Compound  Symmetry  System  Functional  Result  experiment
intermetallic La₄Pt₅Bi  P4/m  no spin  PBE  volume per atom 25 Å³ per atom  -
PbGeF₈  R3̄  -  r2SCAN  volume per atom 12 Å³ per atom  -
CsBiSe2  R-3m  -  HSE06  calculated band gap 1.7 eV  -
antifluorite Rb₂O  -  -  HSE06  magnetic moment per atom 0.0 μB/atom  -
orthorhombic Ca₂Si  -  start: HSE06  G0W0@HSE06  min. Eg^dir (G0W0, HSE06 start) 0.92 eV; smallest vertical gap relative to the band gap Eg, both from HSE06-based G₀W₀ 0.00 eV  band gap 0.9 eV (298 K, from conductivity slope or optical absorption edge, not stated which)
zirconium tin sulfide Zr₅Sn₂S₁₂  P3̄m1  -  PBE  crystal density 3.36 g cm⁻³; E_hull (compound itself excluded from the hull) 32 meV/atom; cohesive energy per atom 5.20 eV atom⁻¹  -
ytterbium indium selenide YbIn₂Se₄  Cccm  -  a Pourbaix diagram (r2SCAN+rVV10, with tabulated energies of ions and oxides)  maximum fraction of atoms other than O and H dissolved or released as gas at pH 1 between −0.7 and 0.7 V 100 %; volume of O-bearing solid corrosion products normalised to the parent volume where the parent is least stable in the −0.7 to 0.7 V window at pH 1 0.0; worst-case Pourbaix instability (pH = 1, E = −0.7 to 0.7 V) 1.23 eV atom⁻¹  -
U₅ON₃  P3m1  -  r2SCAN  crystal density 15.31 g cm⁻³; cohesive energy per atom 6.49 eV atom⁻¹; density of states at the Fermi energy 0.843 per eV per atom  -